DFT results

B8 BeSe | HSE | calculated direct band gap: 3.26 eV | ρ_calc: 5.00 g/cm3 | E_hull (compound itself excluded from the hull): 545 meV per atom; vs experiment: BeSe (sphalerite, F-43m): density = 4.315 g/cm³; BeSe (zincblende, F-43m): smallest direct gap = 5.5 eV (direct gap at zone centre)
YKTe2 (#166) | HSE | calculated direct band gap: 3.02 eV | calculated band-gap energy (incl. SOC): 1.66 eV
Na5Li(C2O4)3 (P-1) | HSE | calculated direct band gap: 4.98 eV
ScTlO3 (#73) | r²SCAN | calculated direct band gap: 1.47 eV
Cs2AgAsTe4 (Fddd) | HSE | calculated direct band gap: 0.38 eV | calculated band-gap energy (incl. SOC): 0.31 eV
TcHgTl6P8O16F16 (#12) | HSE | calculated direct band gap: 3.11 eV
CaSiF6 (#2) | HSE | calculated direct band gap: 9.92 eV
ordered InSb0.5P0.5 (#122) | HSE | calculated direct band gap: 0.76 eV
Al6GaSb7 (#146) | HSE | calculated direct band gap: 2.07 eV | calculated band-gap energy (incl. SOC): 1.47 eV
Ag2Ba5Li3Te5F5 (#13) | HSE | calculated direct band gap: 3.21 eV | calculated band-gap energy (incl. SOC): 2.98 eV | ρ_calc: 5.52 g/cm3 | E_hull (compound itself excluded from the hull): 28 meV per atom
AlIn2Li3Te6 (#122) | HSE | calculated direct band gap: 2.55 eV | calculated band-gap energy (incl. SOC): 2.27 eV
chalcopyrite CdSiAs2 | HSEsol | calculated direct band gap: 1.54 eV | ρ_calc: 5.17 g/cm3 | E_hull (compound itself excluded from the hull): -54 meV per atom; vs experiment: band gap = 1.6 eV, density = 5.12 g/cm³ (chalcopyrite, from lattice constants)